Calculated properties

Crystal  Symmetry  System  Functional  Remark  Result  lab value
Ti3S2Se4  P3m1  -  r²SCAN+rVV10  -  N(E) within ~0.2 eV of EF 0.207 states/eV per atom  -
Ga4In2N4SbP  Cm  -  r2SCAN meta-GGA  -  N(E) within ~0.4 eV of EF 0.190 states/eV per atom; highest zone-center phonon frequency of the computed cell 668.6 cm^-1  -
Ba2LaRuO6  R-3  under uniaxial strain of -2% in the [11-20] direction  WC  not the ground state  total magnetic moment per atom 0.30 μB/atom  -
LiMgPtSb  F-43m  -  r2SCAN meta-GGA  -  cell volume per atom 17.0 A^3/atom  -
SrLaPt2As2  P-3m1  -  PET-OMat-S (machine-learned potential)  -  cell volume per atom 23.6 A^3/atom  -
HfS3  P2_1/m  under uniaxial strain of -4.5% in the [010] direction  r²SCAN+D3(BJ)  -  longest Hf bond length in the first coordination shell 2.708 Å; average Poisson strain 1.021 %  -
Au2ZnSiSe2S2  C2  -  r2SCAN meta-GGA  -  bulk modulus B0 42 GPa  -
Ta2WRu  Fm-3m  -  DFT (PBEsol)  doubtful: two programs disagree under PBEsol  electron-phonon coupling constant λ 0.128  -
AgPN2  I-42d  -  BLYP  -  cell volume per atom 11.6 A^3/atom  -
MgGa2O4  Cmcm  -  MACE-MPA-0 (machine-learned potential)  -  enthalpy of formation -2.19 eV atom⁻¹  -
ordered Mg0.5Cd0.5O  R3m  +2.4% biaxial strain parallel to (0001)  DFT (PBEsol)  -  cell volume per atom 14.4 A^3/atom  -
SrGaN  P4/nmm  under uniaxial strain of -2% in the [100] direction  optB88-vdW  -  cell volume per atom 19.0 A^3/atom  -
WMo2AlN4  P3m1  -  r2SCAN meta-GGA  -  length of lattice vector a 2.969 Å; c-axis length 11.95 Å; calculated density 8.351 g/cc; average nearest-neighbor distance ⟨dNN⟩ 1.924 Å  -
AlNb4  C2/m  -  DFT (PBEsol)  -  bulk modulus B0 166 GPa  -
ZnLaNi2As2  P-3m1  -  DFT (PBEsol)  -  elastic constant C33 177.6 GPa; elastic constant C44 47.53 GPa; Drude ħω_p (rms average over x, y and z) 3.401 eV; ħω_p,ab 3.489 eV; Drude ħω_p (c-axis component) 3.217 eV; product of resistivity and electron mean free path, averaged over directions 15.53 10⁻¹⁶ Ω m²  -
ordered Mg0.25Hg0.75S0.75Se0.25  R3m  -  DFT (PBEsol)  -  Hill-averaged shear modulus GH 15.50 GPa; Hill-averaged Young's modulus 42.60 GPa; elastic constant C11 83.39 GPa; elastic constant C12 46.69 GPa; elastic constant C13 40.40 GPa; elastic constant C33 86.57 GPa  -
BaHfBi2  R-3m  -  HSE06 hybrid DFT  -  lowest zone-center optical phonon frequency (negative if imaginary) 70.99 cm^-1  -
KAg3Se2  P-3m1  -  DFT (PBEsol)  -  static dielectric constant ε0 9.2  -
In3GaTe2Se2  R3m  -  rVV10  -  lowest zone-center optical phonon frequency (negative if imaginary) 18.51 cm^-1  -
Ba2YAsO6  Fm-3m  -  SOGGA  -  bulk modulus B0 154 GPa  -
RuNiGaSi  Pmmm  -  PBEsol+DMFT  -  largest persistent d-electron local moment in the paramagnet 0.068 μ_B; maximum equal-time d-shell moment 1.411 μ_B; quasiparticle mass renormalization 1.162  -
BaCaMg  Imma  -  AM05  doubtful: it includes the strain energy of another functional's geometry  enthalpy of formation -0.01 eV atom⁻¹  -
TiRuAl6  P4/mmm  -  HISS  -  N(E) within ~0.2 eV of EF 0.302 states/eV per atom  -
BaCu2O2  I41/amd  at 9 GPa  TM  -  cell volume per atom 14.6 A^3/atom  BaCu2O2 (I41/amd) at ambient pressure: volume 16.48 Å³/atom (diffraction)